crystal, symmetry, case, expt., functional, result
monoclinic Pb2Sn2MgCdS6, C2, -, -, r²SCAN, hole mass (harmonic mean over directions) 0.289 m_e
orthorhombic InGaS3, Cmc21, -2.4% biaxial strain in the (010) plane, unstrained InGaS3 (P61): band gap 2.73 eV (imaging spectroscopic ellipsometry), HSE06+D3(BJ), calculated smallest direct gap 3.217 eV